Calculated properties

Compound, Symmetry, Method, Remark, Result, measured
AgGeSb₂, "Pm, No. 6", r²SCAN+rVV10, -, magnetic moment per atom 0.00 μ_B/atom, -
VMoC, Pmn21, r²SCAN, -, enthalpy of formation -0.38 eV per atom, -
tetragonal SrC2, I4/mmm, r²SCAN, -, volume per atom 19.1 Å³/atom, volume 19.09 Å³/atom (diffraction)
YMoSbO₇, "R3̄, No. 148", r²SCAN+rVV10, -, calculated smallest direct gap 2.66 eV, -
LuGaO (lutetium gallium oxide), "R3̄, No. 148", r²SCAN, -, magnetic moment per atom 0.00 μ_B/atom, -
LiMg₂CoMn₂O₈, "P4₃2₁2, No. 96", r²SCAN+U, -, bulk modulus B0 160 GPa, -
Ba4Sc3O10, I4/mmm, r²SCAN, the magnetic order is undecided, highest magnetic moment on any atom 0.34 μ_B; spontaneous magnetization 0.13 T; absolute value of the spin polarization at EF 100 %; magnetic energy difference ΔE = E_other − EFM (lowest-energy other order) 4 meV per magnetic atom, -
Mn₂RhPd₂ intermetallic, "Cmmm, No. 65", r²SCAN, -, volume per atom 14.4 Å³/atom, -
BaLaNbO₅ (barium lanthanum niobium oxide), "P1̄, No. 2", r²SCAN, -, crystal density 5.89 g/cc; ΔE vs. competing phases 38 meV atom⁻¹; cohesive energy (E_coh) 6.66 eV per atom, -
BaNi4O8, R-3m, DFT (HSE06), -, bandgap of the HSE06 calculation used as input to G0W0 1.61 eV, -
NaTiHg intermetallic, "Pbcm, No. 57", "PET-OMat, harmonic, on a structure that the potential relaxed and DFT didn't", -, "lowest Γ-point optical phonon frequency from a machine-learned potential (negative if imaginary) 6 cm⁻¹; highest Γ-point phonon frequency without LO-TO splitting (machine-learning potential) 265 cm⁻¹; MLIP-predicted frequency of the softest cell-doubling mode (negative for an unstable mode) -33 cm⁻¹; wavenumber of the largest imaginary mode from a machine-learned force field (written as negative, 0 if absent) -33 cm⁻¹; phonon ω_max (MLIP) 265 cm⁻¹", -
Y₉Sb₇O₂₄, "R3, No. 146", r²SCAN, -, shear modulus μ 27 GPa; elastic modulus 71 GPa, -